Computed values

DFT (PBEsol) gives monoclinic K2CaSn2S4 (potassium calcium tin sulfide) in C2/m a volume of 30.0 Å³ per atom.

DFT (PBEsol) gives tetragonal DyIrSi3 (dysprosium iridium silicide) in I4mm a volume of 16.8 Å³ per atom.

optB86b-vdW predicts that hexagonal WN2 (tungsten nitride) in P-6m2 has a volume of 9.6 Å³ per atom. Experimentally, WN2 (R-3m) has a volume of 13.18 Å³/atom (diffraction).

PET-OMat-S (machine-learned potential) predicts that orthorhombic Cd3MgSTe3 in Amm2 has a volume of 33.2 Å³ per atom.

SCAN predicts that cubic ZrIrCuIn intermetallic in F-43m has a volume of 16.6 Å³ per atom.

SG4 gives Ta3Ru4Cu in Pmmm a volume of 14.8 Å³ per atom.

AM05 predicts that rhombohedral CsOsF6 (cesium osmium fluoride) in R-3 has a volume of 19.8 Å³ per atom.

LC-ωPBE gives tetragonal Ga3Al4As7 (gallium aluminum arsenide) in I-4m2 a volume of 21.9 Å³ per atom.